Simulation summary

Q: What does r2SCAN+D3(BJ)-ATM give for Ge5N8Si (Cc)?
A: The volume is 12 Å³/atom.

Task: estimate the DFT (PBEsol) result for AlAsBiGa (P3m1).
Answer: volume 27 Å³/atom

In experiments on O2Si (P3221) at ambient pressure, the volume is 12.55 Å³/atom (diffraction).
Q: What does TPSS give for quartz (O2Si) (P3_221) (at 4.5 GPa)?
A: The volume is 12 Å³/atom.

Q: What does PET-MAD-S 1.6 (machine-learned potential) give for BaPtAs (P-6m2)?
A: The volume is 26 Å³/atom.

Q: What does r2SCAN+SOC give for FrBa2F5 (I4/mmm)?
A: The volume is 22 Å³/atom.

Task: estimate the DFT (PBEsol) result for BaCa (P6_3/mmc).
Answer: volume 48 Å³/atom

In experiments on S2Si (I-42d) at ambient pressure, the volume is 21.34 Å³/atom (diffraction).
Q: What does r2SCAN+D3(BJ) give for CdI2-type S2Si (at 3 GPa)?
A: The volume is 17 Å³/atom.

Q: What does SevenNet-0 (machine-learned potential) give for AlBi3In4Sb2 (C2)?
A: The volume is 37 Å³/atom.

Q: What does HSE03 give for BiIn2P (R3m)?
A: The volume is 32 Å³/atom.

Q: What does r2SCAN meta-GGA give for CaLaZn (Cm)?
A: The volume is 31 Å³/atom.

Q: What does DFT (PBEsol) give for Nb2Pd3 (Immm)?
A: The volume is 16 Å³/atom.

When GaS (P63/mmc) is measured, the volume is 21.57 Å³/atom (diffraction).
Q: What does HSE06+D3 give for hexagonal GaS?
A: The volume is 22 Å³/atom.

Q: What does optB88-vdW give for InPdRhZn (F-43m)?
A: The volume is 16 Å³/atom.

Q: What does DFT (PBEsol) give for AlAu2GaO4 (P-6m2)?
A: The volume is 12 Å³/atom.

Q: What does DFT (PBEsol) give for In4SSe5 (C2/m)?
A: The volume is 25 Å³/atom.

Task: estimate the r2SCAN meta-GGA result for Fe5Hf (F-43m).
Answer: volume 13 Å³/atom

Task: estimate the rVV10 result for Hf2Te6Ti (P-3m1) (+2% biaxial strain in the (0001) plane).
Answer: volume 31 Å³/atom

Q: What does DFT (PBEsol) give for Al3As3In2P2 (R3m)?
A: The volume is 24 Å³/atom.

Task: estimate the PET-OMat-S (machine-learned potential) result for AsBi3Mg2 (C2).
Answer: volume 32 Å³/atom

Task: estimate the r2SCAN meta-GGA result for Al3PtRhRu (Amm2) (-1.5% biaxial strain in the (001) plane).
Answer: volume 13 Å³/atom

Q: What does HSE06 hybrid DFT give for A15 V3Ga (Pm-3n) (-3% biaxial strain in the (001) plane)?
A: The volume is 13 Å³/atom.

Q: What does AM05 give for ZnO2 (Pa-3)?
A: The volume is 10 Å³/atom.

Task: estimate the r2SCAN+SOC result for Ru2Ta2W (I4mm).
Answer: volume 16 Å³/atom

Q: What does HSE06 hybrid DFT give for HfScZn2 (Fm-3m)?
A: The volume is 18 Å³/atom.